Calculations on Bi2Sc5 (Pnma) with PBEsol yield a mass per unit volume of 6.18 g/cm^3, a signed distance to the hull of all other phases (positive above) of 212 meV/atom and a total DOS at the Fermi energy of 0.97 per eV per atom.
Calculations on potassium metaarsenate (P2_12_12_1) with r²SCAN yield a G of 13 GPa and a Young's modulus of elasticity of 32 GPa.
Calculations on dithallium tritelluride (C2/c) with an optimally tuned hybrid with spin-orbit coupling yield a computed Eg of 0.8 eV. Experimentally, it has a band gap of 0.68 eV.
With Boltzmann equation in the hybrid HSE06, we obtain for monoclinic Gd2MoO6 (remark: without scattering by spins) a ratio of largest to smallest principal lattice thermal conductivity at 300 K from the phonon Boltzmann equation at the HSE06 level of 1.34, a κL along the lowest-κ direction at 300 K (HSE06, BTE) of 2.00 W/m-K and an average lattice thermal conductivity at 300 K (HSE06) of 2.26 W/m-K.
With r²SCAN, we obtain for Al3Pd4Zn (R-3m) a bulk modulus K of 167 GPa.
With AMSET without the carriers' screening of phonons (r2SCAN's bands fitted to HSE06's, with spin-orbit coupling), we obtain for gurimite (barium orthovanadate) an AMSET-calculated electron mobility μe at 900 K of 0.0 cm² V⁻¹ s⁻¹, an AMSET power factor at 900 K and optimal electron doping of 0.9 μW/(cm K²), an n-type Seebeck coefficient S (10¹⁹ cm⁻³, 900 K, AMSET) of -573 μV K⁻¹, a maximum n-type thermoelectric figure of merit at 900 K for an assumed κL of 0.08, an electron drift mobility along the second-best axis at T = 900 K from AMSET of 0.0 cm² V⁻¹ s⁻¹ and a 1/τ_POP (electrons, pure crystal, 900 K) of 2253.6 per ps.
Calculations on CsIn5S8 (C2/m) with r2SCAN+rVV10 yield a formation energy of -0.9 eV atom⁻¹.
Calculations on cobalt blue (CoAl2O4) with r²SCAN (remark: without scattering by spins) yield an a-axis lattice thermal conductivity at 300 K (r2SCAN, phonon BTE) of 29.04 W/m-K, a phonon thermal conductivity along b at 300 K from r²SCAN Boltzmann transport calculations of 29.04 W/m-K, a c-axis phonon thermal conductivity κph at T = 300 K (Boltzmann transport equation, r²SCAN meta-GGA) of 29.04 W/m-K, a lattice contribution to the thermal conductivity at 300 K (directional average, single isotope per element, r2SCAN + BTE) of 29.06 W/m-K and a largest principal value of the lattice thermal conductivity tensor at 300 K calculated with the r²SCAN functional of 29.04 W/m-K.
With r2SCAN+rVV10, we obtain for the Cu2Ni5Sb (001) surface (I4/mmm) (ISPIN = 1) a γ_surf of 2.2 J/m².
With r2SCAN+rVV10, we obtain for BaIn2Pd (Cmcm) a width of the spectral range with hyperbolic behavior of 0.00 eV, a C*ab of 1, a L* of 76, a CIELAB a* of 0.00, a b* (yellowness/blueness) of 0.0 and a lowest plasma energy ħω_p over all polarisations of 3.81 eV.
Calculations on Cu2HgSe2SiTe2 (Fmm2) (temperature: 300, mass of: Hg, mass: 65.0) with Boltzmann equation in r2SCAN+rVV10, with Hg's mass set to 65 yield a wave-like tunneling fraction of the lattice thermal conductivity at 300 K from the Boltzmann transport equation in r2SCAN with the mass of one element altered of 11.04 %, a four-phonon scattering fraction for heat-carrying modes at 300 K from the Boltzmann transport equation with r2SCAN and an altered atomic mass for one element of 33.6 %, a phonon mean free path at 50% cumulative lattice thermal conductivity at 300 K (BTE, r2SCAN, one element's mass changed) of 15.3 nm, a r2SCAN phonon thermal conductivity in the a direction at 300 K from Boltzmann transport theory with one element's mass artificially altered of 1.37 W/m-K, a b-axis lattice thermal conductivity at 300 K (BTE, r2SCAN) with the atomic mass of one element changed of 1.19 W/m-K and a c-axis lattice thermal conductivity at 300 K from the Boltzmann transport equation in r2SCAN with the atomic mass of one element altered of 0.86 W/m-K.
With linear response in r2SCAN, we obtain for Sc3AlC4 (Cm) (spin-orbit: if heavy) an electron-phonon coupling constant λ of 0.31.
Calculations on BKN2Na2 (I4/mmm) with r2SCAN with the gap of HSE06, with independent particles yield a k (film, λ = 532 nm) of 0.00 and a n_film(532 nm) of 1.80.
With r²SCAN, we obtain for CuNdRh (Pnma) a G of 30 GPa and a Young's modulus of elasticity of 82 GPa.
Calculations on the I5In3Sn (111) surface (P2_12_12_1) with r2SCAN+rVV10 (remark: perhaps lowered by a distortion) yield a γ_surf of 0.2 J/m².
Calculations on Mn11Pd21 (P4/mmm) with r²SCAN yield a G of 60 GPa and a Young's modulus of elasticity of 158 GPa.
Calculations on the HgPPt5 (112) surface (P4/mmm) with r²SCAN yield an E_vac − EF of 5.2 eV.
With r²SCAN, we obtain for Nb5CuSn3 (P63/mcm) a mass per unit volume of 8.90 g/cm^3, a signed distance to the hull of all other phases (positive above) of 3 meV/atom, a cohesive energy (E_coh) of 5.27 eV atom⁻¹ and a total DOS at the Fermi energy of 0.50 per eV per atom.
Calculations on Li2Pt3Ge (P4332) with r2SCAN, from the Fermi surface yield an average plasma frequency of 3.72 eV.
With r²SCAN, we obtain for the (11-24) surface of ErZnAl (P63/mmc) an E_vac − EF of 3.7 eV.
With r²SCAN, we obtain for AgCaGa (Pnma) a line resistivity at 8 nm linewidth and 300 K (square cross-section, r2SCAN with any spin-orbit coupling correction) of 38.0 uOhm cm, a τ_Drude (300 K, r2SCAN, SOC-corrected where applicable) of 10.7 fs, an electrical resistivity due to phonon scattering at 77 K in the Ziman approximation, using r2SCAN with any correction for spin-orbit interaction of 5.39 uOhm cm, an ωp (r2SCAN + SOC correction, if any) of 4.05 eV, a temperature coefficient of the phonon-limited resistivity at 300 K (r2SCAN, with any spin-orbit correction) of 0.349 % per K and a ratio of worst-direction to best-direction resistivity in r2SCAN, after any SOC correction of 1.75.
Calculations on wurtzite-stannite copper cadmium germanium sulfide with r²SCAN yield an a-axis lattice thermal conductivity at 300 K (r2SCAN, phonon BTE) of 4.91 W/m-K, a phonon thermal conductivity along b at 300 K from r²SCAN Boltzmann transport calculations of 3.88 W/m-K, a c-axis phonon thermal conductivity κph at T = 300 K (Boltzmann transport equation, r²SCAN meta-GGA) of 4.77 W/m-K, a κ-weighted median phonon MFP (r2SCAN, BTE, 300 K) of 147.5 nm, a lattice contribution to the thermal conductivity at 300 K (directional average, single isotope per element, r2SCAN + BTE) of 4.58 W/m-K and a four-phonon contribution to the total scattering rate of heat-carrying phonons at 300 K (BTE, r2SCAN) of 15.9 %.
Calculations on calcium ferrate(VI) (P2/c) with r²SCAN yield a formation energy of -1.7 eV atom⁻¹.
Calculations on Mg3ZnS4 (Pmn21) (temperature: 900, bands: hse06, carriers: electrons, doping: 19) with strained cells' stresses (r2SCAN+rVV10) yield a longitudinal elastic modulus (AMSET input) of 95 GPa.